First-principles data

TaFeNiAl (F-43m), on the lattice of TaFeIrAl
functional: DFT (PBEsol)
lowest zone-centre optic mode frequency (negative when imaginary): 157.8 cm-1

orthorhombic lutetium orthoniobate (LuNbO4) (Cmc2_1)
functional: DFT (r2SCAN)
conduction-band effective mass: 1.50 m0

cubic Mo2Ta (Fd-3m)
functional: DFT (PBEsol)
atomic volume: 16.6 Å³/atom

tetragonal silver aluminum diselenide (AgAlSe2) (P-4m2)
functional: hybrid DFT (HSE06)
calculated band-gap energy: 1.83 eV
lab value: AgAlSe2 (I-42d): band gap = 2.7 eV (powder, diffuse reflectance)

SnO (Pmn21), +1% biaxial strain in the (001) plane
functional: DFT (LDA)
remark: doubtful: it relaxed to a cell whose proportions differ from the given one's by over 8%; without LO-TO splitting
top zone-centre optical mode: 482 cm-1

trigonal SrBa2Te3 (P-3m1)
functional: DFT (PBEsol)
atomic volume: 39.8 Å³/atom

tetragonal Ru2SrSiP (I4mm)
functional: HISS+SOC
DOS near E_F (about ±0.2 eV): 0.339 states/eV per atom

rhombohedral LaCaAsSe (R3m)
functional: DFT (PBEsol)
B_0: 57 GPa

BaLaCu2Zn2 (P-3m1)
functional: DFT (PBEsol)
calculated band-gap energy: 0.00 eV

tetragonal Tl2Os (I4/mmm)
functional: DFT (PBEsol)
atomic volume: 21.2 Å³/atom

orthorhombic Ni3Rh2 (Immm), (100) plane strained biaxially by -1.5%, remaining dimensions unchanged
functional: DFT (PBEsol)
DOS near E_F (about ±0.2 eV): 1.831 states/eV per atom
maximum spin magnetic moment on a single atom: 0.000 μB
E(ε) − E(0): 8.077 meV atom⁻¹
average in-plane normal stress (+ tensile, − compressive): -8.502 GPa

rhombohedral Hg3Cd5Se4Te4 (R3m)
functional: Stillinger-Weber (force field)
elastic constant C44: 18.82 GPa
Poisson's ratio (Hill): 0.307
aggregate compressional wave velocity V_P: 3.337 km/s
polycrystalline transverse sound velocity: 1.759 km/s
Debye temperature derived from elastic moduli: 186.8 K

rhombohedral ordered Ca0.5Ba0.5Se (R-3m)
functional: DFT (r2SCAN)
atomic volume: 31.2 Å³/atom

monoclinic Cd2Ge2AsP3 (C2), uniaxially strained by +2% along [100]
functional: vdW-DF-cx
E(ε) − E(0): 2.048 meV atom⁻¹
σ_uniaxial (tensile > 0): 1.400 GPa

monoclinic Nb3TaAs2P2 (Cm)
functional: PET-MAD-S 1.6 (machine-learned potential)
polycrystalline transverse sound velocity: 3.377 km/s
Debye temperature derived from elastic moduli: 436.7 K

tetragonal GaRuSr2N (P4/mmm)
functional: SevenNet-l3i5 (machine-learned potential)
G_VRH: 20.72 GPa
modulus of elasticity (Hill average): 54.39 GPa
elastic constant C11: 76.32 GPa
elastic constant C12: 11.54 GPa
elastic constant C13: 29.26 GPa
elastic constant C33: 192.4 GPa